DFT-HSE06 predicts that magnesium gold arsenide (Mg₄Au₃As) in R3̄m has a calculated bandgap of 0.0 eV. M08-SO gives Al2 B1 Ga1 Li4 Se8 in C2 a calculated bandgap of 5.1 eV. GFN1-xTB (tight binding) gives PbSi8C in Cm a calculated bandgap of 0.0 eV. DFT-HSE06 gives YScAgCu in F-43m a calculated bandgap of 0.0 eV. DFT-r2SCAN gives the (112̄0) surface of francium ruthenium fluoride (FrRuF₆) in R3̄m (12.2 Å film) a calculated bandgap of 2.0 eV. DFT-HSE06 predicts that the (110) surface of V-W-Cr compound VW₃Cr₄ in P4/mmm (8.4 Å film) has a calculated bandgap of 0.0 eV. Measurements on bulk Lu2Si2O7 (C2/m) find an optical gap of 7.15 eV (10 K, exciton peak in synchrotron VUV luminescence excitation). DFT-HSE06 gives the (010) surface of Lu2Si2O7 in P21/c (10.6 Å film) a calculated bandgap of 5.7 eV. In the lab, InGaO3 (β-Ga2O3 type, C2/m) shows a band gap of 3.3 eV (approximate). r2SCAN+D3(BJ) predicts that indium gallium oxide (InGaO₃) in Cmc2₁ has a calculated bandgap of 2.2 eV. HSEsol gives the (010) surface of Y3GaSe2 in Immm (8.6 Å film) a calculated bandgap of 0.0 eV. DFT-HSE06 gives the (112̄0) surface of Pd-Au-In compound Pd₆AuIn₈ in R3̄ (7.8 Å film) a calculated bandgap of 0.0 eV. DFT-HSE06 predicts that the (110) surface of Y4Au5In in P4/mmm (10.0 Å film) has a calculated bandgap of 0.0 eV. optB88-vdW predicts that a film with its surfaces parallel to the (101̄0) planes of Ti-V compound TiV₂ (about 13 Å thick, with Nb for the outermost V) has a calculated bandgap of 0.0 eV. DFT (LDA) predicts that a (11-20) film of PdTe (about 10 Å thick, with Pt for the outermost Pd) has a calculated bandgap of 0.0 eV. DFT-HSE06 predicts that lanthanum scandium bismuth phosphide (La₂Sc₂Bi₂P) in I4/mmm has a calculated bandgap of 0.0 eV. DFT-HSE06 predicts that the (001) surface of Cl1 Na1 O2 in C2/c (11.4 Å film) has a calculated bandgap of 4.3 eV. DD-PBE0 predicts that magnesium beryllium carbide (MgBe₇C₄) in P4̄3m has a calculated bandgap of 1.8 eV.